delafossite CuAlO2 (space group R-3m), +1% biaxial strain in the (10-10) plane by DFT-r2SCAN → volume 10 Å³/atom [lab value: unstrained CuAlO2 (R-3m): volume = 10.04 Å³/atom (diffraction)]
Mg6InAl (space group P4/mmm) by DFT-PBEsol (remark: without LO-TO splitting) → highest zone-center phonon 256 cm-1
SrAuZnGa2 (space group I-4m2) by PET-OMAD-S (machine-learned potential) → formation energy -0.5 eV/atom
Zr4AlB7 (space group P-6m2) by DFT-r2SCAN → density of states within about 0.4 eV of the Fermi level 0.112 states/eV per atom, highest zone-centre vibration of the computed cell 786.9 cm⁻¹
Zr3RhCu2Al3 (space group P-62m) by DFT-HSE06 → bulk modulus 136 GPa
spinel MgSc2Se4 (space group Fd-3m) by r²SCAN0 → volume 25 Å³/atom
Ta4V3 (space group P6/mmm) by DFT-PBEsol → lowest optical phonon at the zone centre (negative if imaginary) 105.0 cm⁻¹, resistivity from phonons at 300 K (in the basal plane) 58.71 μΩ cm, resistivity from phonons at 300 K (along c) 72.87 μΩ cm, electron-phonon coupling constant λ 0.681, electrons' mean free path at 300 K 1.794 nm
ScInSb2S6 (space group R3m), +3% biaxial strain in the (0001) plane by r²SCAN+rVV10 → lattice constant a 3.934 Å, lattice constant c 53.62 Å, density 4.128 g/cm³, mean distance to the nearest neighbour 2.650 Å, shortest distance from Sc to its first shell of neighbours 2.519 Å, longest distance from Sc to its first shell of neighbours 2.809 Å
Ca2NF (space group Fd-3m) by DFT-PBEsol → mean electronic relative permittivity 4.448, long-wavelength refractive index (mean over directions) 2.109, birefringence (extraordinary less ordinary index) 0.000
6H-SiC, at 5 GPa by PBEsol+D3(BJ) → calculated band gap 2.0 eV [lab value: SiC (6H, P63mc) at ambient pressure: band gap = 2.86 eV (298 K, indirect)]
MgPb3Sn2S6 (space group P3m1), on the lattice of MgPb3Sn2Se6 by DFT-r2SCAN → mean distance to the nearest neighbour 2.816 Å, mean distance from the S site to its 6 nearest neighbours 3.028 Å
ordered In0.25Ga0.25Al0.5P (space group P-4m2) by DFT-r2SCAN → density 3.471 g/cm³, mean distance to the nearest neighbour 2.395 Å, lattice constant a 3.939 Å, lattice constant c 11.17 Å, mean distance from the P site to its 4 nearest neighbours 2.416 Å